## NiCaPN [P4/nmm]
r2SCAN results
calculated band gap: 0.00 eV

## ordered W<sub>0.75</sub>Mo<sub>0.25</sub>Ta<sub>2</sub> [Immm]
r2SCAN+SOC results
volume: 17.2 Å³/atom

## tetragonal Cs₄OBrI [I4mm]
r2SCAN+rVV10 results
calculated smallest direct gap: 1.049 eV

## WNbMo<sub>8</sub> [P-1]
r2SCAN results
remark: without LO-TO splitting
top optical phonon: 273 cm-1

## CuAuCa<sub>4</sub> [I422], +2% biaxial strain parallel to (001), zero out-of-plane strain
HSE06 results
calculated band gap: 0.00 eV

## In<sub>3</sub>AgP<sub>2</sub>Te<sub>2</sub> [P-4m2]
r2SCAN results
volume: 29.6 Å³/atom

## Hf2InC MAX phase [P63/mmc]
SOGGA results
energy of formation: -0.79 eV/atom

## VRh3 [Pm-3m], -1.5% uniaxial strain along [111]
OFR2 results
volume: 13.2 Å³/atom
expt.: unstrained VRh3 (Pm-3m): volume = 13.66 Å³/atom (diffraction)

## PdIrBaO<sub>6</sub> [P312]
LAK results
net moment: 0.33 μB/atom

## WPtAu [P4/nmm]
HSE06 results
elastic constant C33: 291.2 GPa
elastic constant C44: 47.68 GPa
Poisson's ratio (Hill average): 0.378
longitudinal speed of sound in a polycrystal: 3.932 km/s
transverse speed of sound in a polycrystal: 1.740 km/s
elastic Debye temperature: 231.5 K

## Sn<sub>6</sub>STe<sub>5</sub> [P-3m1], with the lattice vectors of Pb<sub>6</sub>STe<sub>5</sub>
PBEsol results
remark: without LO-TO splitting
top optical phonon: 166 cm-1

## Ga<sub>2</sub>Hf [Cmcm]
HSE06 results
volume: 18.0 Å³/atom
expt.: Ga2Hf (I41/amd): volume = 17.36 Å³/atom (diffraction)

## Ga2AlAsBi2 [P3m1]
PET-MAD-S 1.6 (machine-learned potential) results
energy of formation: -0.11 eV/atom

## Zr<sub>2</sub>Pr<sub>2</sub>O<sub>5</sub>S<sub>2</sub> [I4/mmm]
HISS results
largest spin moment on one atom: 1.942 μB

## GaZn<sub>3</sub>Ti<sub>2</sub> [Pmm2]
BLYP results
density of states within about 0.2 eV of the Fermi level: 0.684 states/eV per atom

## AlGa<sub>2</sub>InAs<sub>4</sub> [Pmm2]
LDA results
remark: without LO-TO splitting
top optical phonon: 373 cm-1

## ordered Sn<sub>0.25</sub>Ge<sub>0.75</sub>Te [Pm-3m]
LDA results
volume: 26.6 Å³/atom

## Ru<sub>3</sub>WSi<sub>4</sub> [R3], sheared by +1.5% between the [11-20] and [1-100] axes
PBEsol results
lowest optical phonon at the zone centre (negative if imaginary): 137.2 cm⁻¹

## Zr<sub>3</sub>N<sub>2</sub> [R-3m], -1.2% uniaxial deformation along [1-100]
r2SCAN results
calculated band gap: 0.00 eV

## PbPdF<sub>6</sub> [R-3]
HSE06 results
remark: doubtful: it relaxed to a cell whose proportions differ from the given one's by over 8%
bulk modulus: 6 GPa

## MoNa<sub>2</sub>Br<sub>6</sub> [R-3]
LDA results
net moment: 0.22 μB/atom

## BiCr<sub>2</sub>AgF<sub>8</sub> [I422]
r2SCAN results
volume: 14.0 Å³/atom

## Ta2W2Cu [I4/mmm]
MACE-MPA-0 (machine-learned potential) results
shear modulus (Hill average): 79.85 GPa
Young's modulus (Hill average): 214.8 GPa
elastic constant C11: 334.6 GPa
elastic constant C12: 179.0 GPa
elastic constant C13: 186.7 GPa
elastic constant C33: 305.5 GPa

## BaSrBi2O2S3 [Cm]
HSE12s results
calculated band gap: 2.21 eV